Simulation summary

GGA-PBEsol gives InNiPd2 in P4/mmm, tetragonal an elastic tensor component C12 of 138.9 GPa, an elastic tensor component C13 of 155.5 GPa, an elastic tensor component C33 of 212.7 GPa, an elastic tensor component C44 of 86.90 GPa, a max. atomic spin moment m_s of 0.417 μB and a Poisson's ratio from the Hill-averaged bulk and shear moduli of 0.349. r²SCAN gives GaFeTi in I4mm, tetragonal (remark: doubtful) an elastic tensor component C12 of 92.77 GPa, an elastic tensor component C13 of 96.18 GPa, an elastic tensor component C33 of 212.6 GPa, an elastic tensor component C44 of 81.15 GPa, a max. atomic spin moment m_s of 2.103 μB and a Poisson's ratio from the Hill-averaged bulk and shear moduli of 0.267. GGA-PBEsol gives RbVS2 in R-3m an elastic tensor component C12 of 54.26 GPa, an elastic tensor component C13 of 37.34 GPa, an elastic tensor component C33 of 113.8 GPa, an elastic tensor component C44 of 37.83 GPa, a max. atomic spin moment m_s of 1.867 μB and a Poisson's ratio from the Hill-averaged bulk and shear moduli of 0.355. r²SCAN gives CrRuIr2 in P4/mmm (remark: doubtful) an elastic tensor component C12 of 174.8 GPa, an elastic tensor component C13 of 191.3 GPa, an elastic tensor component C33 of 479.7 GPa, an elastic tensor component C44 of 243.6 GPa, a max. atomic spin moment m_s of 2.549 μB and a Poisson's ratio from the Hill-averaged bulk and shear moduli of 0.216. GGA-PBEsol predicts that TaFeSr2O6 in Fm-3m, cubic has an elastic tensor component C12 of 107.3 GPa, an elastic tensor component C44 of 88.68 GPa and a max. atomic spin moment m_s of 3.868 μB. GGA-PBEsol gives manganese distannide (MnSn2) in P4/mmm, tetragonal (remark: not the ground state) an elastic tensor component C12 of 38.67 GPa, an elastic tensor component C13 of 34.02 GPa, an elastic tensor component C33 of 125.4 GPa, an elastic tensor component C44 of 15.44 GPa, a max. atomic spin moment m_s of 2.939 μB and a Poisson's ratio from the Hill-averaged bulk and shear moduli of 0.321. Experimentally, MnSn2 (tetragonal, I4/mcm) has an ordered moment of 2.33 μB (for Mn, 4.2 K). GGA-PBEsol gives PtCo in P4/nmm, tetragonal an elastic tensor component C12 of 129.2 GPa, an elastic tensor component C13 of 198.2 GPa, an elastic tensor component C33 of 340.8 GPa, an elastic tensor component C44 of 134.1 GPa, a max. atomic spin moment m_s of 1.805 μB and an orbital moment of the most magnetic element of 0.055 μB. Experiment gives PtCo (CuAuI type, P4/mmm) an ordered moment of 1.6 μB (for Co, atomically ordered). r²SCAN gives triiron silicide (Fe3Si) in Fm-3m, cubic an elastic tensor component C12 of 168.7 GPa, an elastic tensor component C44 of 130.7 GPa, a max. atomic spin moment m_s of 2.652 μB and a Poisson's ratio from the Hill-averaged bulk and shear moduli of 0.365. As measured, it has a C12 of 156 GPa (single crystal, 293 K, ultrasonic), a C44 of 135 GPa (single crystal, 293 K, ultrasonic) and an ordered moment of 2.2 μB (for Fe).